Simulation summary

Formula & Symmetry & System & observed & Theory & Remark & Result \\
\hline
Zr3Nb2N5 & C2/m & neutral Nb-on-Zr antisite (site 1 of 2), 30-atom cell & - & r²SCAN & - & average displacement of first-nearest-neighbor atoms away from the defect site 0.012 Å; largest displacement of a host atom 0.210 Å \\
AlZr$_{3}$C$_{2}$ MAX phase & - & Mg replacing Al, 1 of 6 replaced & - & HSE06 & - & substitution energy 1.14 eV \\
cubic KAt(0 0 1) slab & Fm$\bar{3}$m, no. 225 & 14.4 Å thick film & - & r²SCAN & - & VBM depth below vacuum 5.69 eV \\
rhombohedral Hg$_{2}$Cd$_{3}$Se$_{5}$(11$\bar{2}$0) slab & R3m, no. 160 & 4.3 Å thick film & - & HSE06 & - & theoretical E$_{g}$ (direct) 2.341 eV \\
trigonal Fe$_{5}$Ge & P$\bar{3}$m1, no. 164 & - & - & SevenNet-0 (machine-learned potential) & - & B$_{0}$ 130 GPa \\
triclinic Al$_{6}$Co$_{3}$RhRu$_{2}$ & P1, no. 1 & Ga replacing Co (site 1 of 3), 1 of 9 replaced & - & r²SCAN & doubtful & unit cell dimension a 2.979 Å; unit cell dimension b 6.484 Å; c-axis length 8.208 Å; ⟨d⟩ from the doped site to its 14 NNs 2.747 Å \\
trigonal Au$_{2}$V$_{4}$CN(10$\bar{1}$0) slab & P$\bar{3}$m1, no. 164 & 10.1 Å thick film & - & PET-OMat-S (machine-learned potential) & - & E$_{surf}$ 2.18 J/m2 \\
rhombohedral AlGaPdLa & R3m, no. 160 & Ge replacing Ga, 1 of 8 replaced & - & GGA-PBEsol & - & DOS within ~0.4 eV of E$_{F}$ 0.638 states/eV per atom \\
TiAl3-type InPd$_{3}$ & - & W replacing In, 1 of 8 replaced & - & HSEsol & - & DOS within ~0.4 eV of E$_{F}$ 0.307 states/eV per atom \\
CrB-type TiB & - & - & TiB (Pnma): volume = 10.67 Å³/atom (diffraction) & MACE-MPA-0 (machine-learned potential) & - & atomic volume 10.5 Å^3/atom \\
rhombohedral AlInAg$_{2}$Sc$_{4}$ & R$\bar{3}$m, no. 166 & neutral vacant Sc site (next to 4 Ag, 1 Al, 3 In and 6 Sc), 32-atom supercell & - & r²SCAN & - & DOS within ~0.4 eV of E$_{F}$ 0.726 states/eV per atom \\
tetragonal MnScGe(0 0 1) slab & I4/mmm, no. 139 & 20.1 Å thick film & - & GGA-PBEsol & - & work function φ 3.36 eV \\
tetragonal Sr$_{2}$OPo(0 0 1) slab & P4/nmm, no. 129 & 9.5 Å thick film & - & HSE06 & - & VBM depth below vacuum 4.73 eV \\
B-Ta$_{2}$O$_{5}$ & - & Ge replacing Ta, 1 of 8 replaced & - & r2SCAN+rVV10 & - & net spin magnetization integrated over the cell 1 μ_B; largest single-site spin moment (m$_{max}$) 0.704 μ_B \\
fluorite PaO$_{2}$(1 1 1) slab & - & 12.5 Å thick film & - & HSE06 & - & DOS within ~0.2 eV of E$_{F}$ 0.565 states/eV per atom \\
orthorhombic CdCaBaPAs(1 0 0) slab & Cmc2$_{1}$, no. 36 & 8.7 Å thick film & - & r²SCAN & - & electron affinity χ 2.69 eV \\